| Compound | Symmetry | Case | measured | Theory | Remark | Result |
|---|---|---|---|---|---|---|
| α-cristobalite SiO2 | P41212 | (001) surface, 7.0 Å film | SiO2 (amorphous): electron affinity 0.9 eV (298 K) | HSE06@PBE | - | E_vac − E_CBM 3.97 eV |
| cubic CuS2 | Pa-3 | - | a = 5.789 Å (diffraction) | DFT (r2SCAN) | - | a-axis length 5.784 Å |
| Ge-I | - | (111) facet, H-passivated thin film, t = 16.4 Å | - | PBE+D3(BJ) | - | E_vac − E_CBM 4.07 eV |
| rhombohedral CrF3 | R-3c | - | - | DFT (LDA) | - | magnetic moment per atom 0.75 μB/atom |
| monoclinic Al3PAs2 | Cm | neutral P_i, supercell size: 36 atoms, reference: pure elements | - | PBE+D3 | doubtful: it includes the strain energy of another functional's geometry | formation enthalpy 2.80 eV |
| monoclinic ZrHfSe2Te2 | P2/m | sheet, layer count 1 | - | PBE+D3(BJ) | - | density of states within about 0.2 eV of the Fermi energy 0.192 states/eV per atom |
| orthorhombic SnLaLiP2 | Pmmm | neutral Vac_P, supercell size: 30 atoms, reference: pure elements | - | MACE-MPA-0 (machine-learned potential) | - | formation enthalpy 0.57 eV |
| cubic AlN | F-43m | (110) facet, 9.3 Å thin film | AlN (P63mc): ionisation energy 9.5 eV (air-exposed epitaxial film, unchanged after sputter and anneal, synchrotron ARUPS) | DFT-PBEsol | - | ionization energy 5.74 eV |
| rhombohedral NiPtFeMn | R3m | (11-20) facet, 6.7 Å thin film | - | DFT-PBEsol | not the ground state | mean NN distance 2.446 Å; film thickness measured between the outermost atomic centers 5.646 Å; smallest interatomic separation 2.336 Å |
| trigonal Hg2CdS3 | P3m1 | Li_Cd, site fraction 1/4 | - | DFT-PBE | - | a-axis length 4.201 Å; length of lattice vector c 10.25 Å; average distance from the dopant site to its 4 nearest neighbors 2.460 Å; volume change per atom -2.359 % |
| rhombohedral Ge3Si3N8 | R-3m | neutral Vac_Ge (6-fold site), 28 atoms per supercell | - | DFT-PBEsol | - | largest atomic spin magnetic moment 0.391 μB |
| beta-Sn | I41/amd | (100) facet, 14.6 Å thin film | bulk Sn (I41/amd): band gap 0 eV (a metal, no gap) | optB86b-vdW | - | computed E_gap 0.00 eV |